Simulation summary

At the PBE level, rhombohedral Hf$_{3}$N$_{2}$ (space group #160) (+0.8% (10-10) biaxial strain) shows an average volume per atom of 14.1 A^3/atom.
According to PBEsol, hcp copper has an average volume per atom of 11.4 A^3/atom. In experiments on Cu (Fm-3m), the volume is 11.60 Å³/atom (diffraction).
According to PBE, hexagonal FePtNi$_{2}$ (space group #187) (uniaxially strained by +2.4% along [1-100]) has an average volume per atom of 12.7 A^3/atom.
According to PBE, HfNbAlC (space group P-3m1) has an average volume per atom of 15.7 A^3/atom.
According to PBE, orthorhombic Mg$_{3}$Zn$_{2}$S$_{5}$ (space group #71) (uniaxially strained by -3% along [010]) has an average volume per atom of 17.3 A^3/atom.
According to PBEsol, tetragonal LiPt$_{6}$Pd (space group #123) (uniaxially strained by -1% along [001]) has an average volume per atom of 14.4 A^3/atom.
According to PET-OMat-S (machine-learned potential), orthorhombic Hf$_{2}$TiCN$_{2}$ (space group #44) has an average volume per atom of 11.3 A^3/atom.
At the PET-OMAD-S (machine-learned potential) level, trigonal CsCu$_{3}$S$_{2}$ (space group #164) shows an average volume per atom of 26.1 A^3/atom.
According to PBE, trigonal In$_{2}$PSb (space group #156) has an average volume per atom of 31.3 A^3/atom.
According to PBE, CrNi3 (space group R-3m) (-1.2% biaxial strain in the (0001) plane) has an average volume per atom of 10.8 A^3/atom.
According to PBEsol, hexagonal tin (space group #194) has an average volume per atom of 34.8 A^3/atom. Experiment gives Sn (I41/amd) a volume of 27.05 Å³/atom (diffraction).
According to PBE+D3(BJ), Bi6Te5Se (space group P3m1) (+2% uniaxial strain along [1-100]) has an average volume per atom of 33.1 A^3/atom.
At the LDA level, tetragonal MgZn$_{5}$Sb$_{4}$ (space group #111) shows an average volume per atom of 24.5 A^3/atom.
According to PBE, rhombohedral NiAgCu$_{4}$Al$_{2}$ (space group #160) (uniaxially strained by +0.8% along [11-20]) has an average volume per atom of 13.2 A^3/atom.
At the PET-OMat-S (machine-learned potential) level, L10 platinum manganese (+1% (001) biaxial strain) (remark: doubtful: it relaxed to a cell whose proportions differ from the given one's by over 8%) shows an average volume per atom of 15.1 A^3/atom. In the lab, unstrained MnPt (P4/mmm) shows a volume of 14.66 Å³/atom (diffraction).
According to PBE+U, Ba4Fe6WO16 (space group C2) has an average volume per atom of 19.6 A^3/atom.